Computed values

MgZnS2 in No. 156 (under biaxial strain of +1.2% in the (0001) plane) was studied in vdW-DF3-opt2, where its computed band-gap energy equals 2.22 eV.
Within HSE06 hybrid DFT, GaAl2PAs2 in P3m1 (+1.2% biaxial strain in the (0001) plane) is found to have a computed band-gap energy of 2.04 eV.
Within evGW0@r2SCAN, HfSnS4 in No. 156 (under biaxial strain of +0.75% in the (0001) plane) is found to have a computed band-gap energy of 2.31 eV.
Within HSE06 hybrid DFT, InAlAsBi in No. 59 (in the unit cell of InAlAsSb) is found to have a computed band-gap energy of 0.00 eV.
Within vdW-DF3-opt2, MgLa3O in No. 221 is found to have a computed band-gap energy of 0.00 eV.
Within DFT (PBEsol), Cu2CdGeS2Se2 in Fmm2 is found to have a computed band-gap energy of 0.16 eV.
SrAlO3 in Pm-3m (+3% shear strain between [110] and [001]) was studied in HSE06 hybrid DFT, where its computed band-gap energy equals 0.00 eV.
CaGeN in No. 129 (uniaxially strained by +3% along [001]) was studied in HSE06 hybrid DFT, where its computed band-gap energy equals 0.00 eV.
Within HSE06 hybrid DFT, Zr4NiCu in Cmmm (on the lattice of Zr4PdCu) is found to have a computed band-gap energy of 0.00 eV.
MgCdZnO3 in P3m1 (+0.75% uniaxial strain along [1-100]) was studied in r2SCAN-L, where its computed band-gap energy equals 0.73 eV.
SiO2 in No. 122 was studied in PBEsol0, where its computed band-gap energy equals 8.46 eV. As measured, SiO2 (phase not stated) has a band gap of 9.0 eV (indirect).
Within SG4, CdZn4Te5 in P3m1 is found to have a computed band-gap energy of 0.83 eV.
B2CO in I-42d was studied in GW (G0W0@HSE06), where its computed band-gap energy equals 4.98 eV.
Within r2SCAN50, InSe in Pnnm (on the lattice of InS) is found to have a computed band-gap energy of 3.96 eV. Experiment gives unstrained InSe (R3m) a band gap of 1.35 eV (at an unstated temperature, from exciton peaks in transmission).
Within HSE06 hybrid DFT, RhCo4 in I4/m is found to have a computed band-gap energy of 0.00 eV.
Ba4GeP in No. 123 was studied in r2SCAN meta-GGA, where its computed band-gap energy equals 0.00 eV.